DFT results

* YAuInAl4 (space group No. 123): SevenNet-l3i5 (machine-learned potential) elastic modulus C44 17.62 GPa, Poisson's ratio from the Hill-averaged bulk and shear moduli 0.373, polycrystalline longitudinal elastic wave velocity v_l 4.237 km s⁻¹, polycrystalline transverse sound velocity 1.904 km s⁻¹, Debye temperature from elastic wave velocities 234.9 K
* Ti4RuAg (space group No. 123): HSE03 V/N 16.2 A^3/atom
* MgB2GeN4 (space group No. 121), P = 8 GPa: TM calculated energy band gap 3.09 eV
* SrAu2AgZn2 (space group No. 164): r²SCAN length of lattice vector a 4.477 Å, c-axis lattice parameter 7.154 Å, volumetric mass density 9.632 g/cm3, mean nearest-neighbour (NN) spacing 2.762 Å
* Rb2HfCl4Br2 (space group I4/m): r²SCAN formation enthalpy -2.20 eV/atom
* CaWS4 (space group I41/a): HSE length of lattice vector a 6.199 Å, c-axis lattice parameter 15.38 Å, volumetric mass density 3.958 g/cm3, mean nearest-neighbour (NN) spacing 2.317 Å
* SrPbTeO6 (space group No. 149), under +4.5% shear between [0001] and [11-20]: HSE calculated energy band gap 3.35 eV
* Pb4CdSnS6 (space group No. 164): PET-MAD-S 1.6 (machine-learned potential) K_0 59 GPa
* WRuAl2 (space group Ama2): SevenNet-l3i5 (machine-learned potential) (remark: doubtful: it relaxed to a cell whose proportions differ from the given one's by over 8%) softest optical mode frequency at q = 0 (negative if unstable) 61.15 cm⁻¹
* Y2Pt2In (space group No. 71): HSE softest optical mode frequency at q = 0 (negative if unstable) 69.39 cm⁻¹
* ZrCuGaAl (space group No. 47): HSE calculated energy band gap 0.00 eV
* ordered Mg0.5Zn0.5Ga3 (space group No. 123): r²SCAN DOS near E_F (about ±0.2 eV) 0.322 states/eV per atom
* Ga2AlN3 (space group I-4m2), -1.5% biaxial strain in the (110) plane: GGA-PBEsol static relative permittivity 9.6
* WMo2Cr (space group No. 216), -1.5% (001) biaxial strain: r²SCAN softest optical mode frequency at q = 0 (negative if unstable) 184.5 cm⁻¹
* ZnTi2Mo (space group No. 123): GGA-PBEsol (remark: doubtful) intraband plasma frequency ω_p (E ∥ c) 4.203 eV
* PtSiP2 (space group No. 115): GGA-PBEsol elastic modulus C13 112.1 GPa, elastic modulus C33 223.0 GPa, elastic modulus C44 51.49 GPa, direction-averaged ω_p 4.079 eV, Drude plasma frequency for light polarized in the basal plane 4.382 eV, intraband plasma frequency ω_p (E ∥ c) 3.394 eV
* Ti3Pd (space group I4/mmm): GGA-PBEsol formation enthalpy -0.25 eV/atom
* WZrSi2 (space group No. 11): GGA-PBEsol bulk resistivity at room temperature 80.7 uOhm cm
* B19 TiPt (space group Pmma), -2% biaxial strain in the (001) plane: r²SCAN (remark: without LO-TO splitting) highest optical phonon frequency at Γ 280 cm⁻¹
* ZrCuIn2 (space group No. 123): TM DOS near E_F (about ±0.2 eV) 0.365 states/eV per atom, mean Fermi speed 5.910 10⁵ m/s
* BaCu2GeS4 (space group No. 152), -0.8% (0001) biaxial strain: revPBE0 calculated smallest direct gap 3.253 eV [experiment: unstrained BaCu2GeS4 (P3121): band gap 2.49 eV (UV-vis diffuse reflectance)]
* La3SnO (space group No. 221), +0.8% (001) biaxial strain: HSE V/N 26.0 A^3/atom
* Hf4C2SbP (space group No. 187): r2SCAN-L DOS near E_F (about ±0.2 eV) 0.472 states/eV per atom
* Ti2CoGa (space group F-43m): MS2 (remark: doubtful) net magnetic moment μ 0.50 μB per atom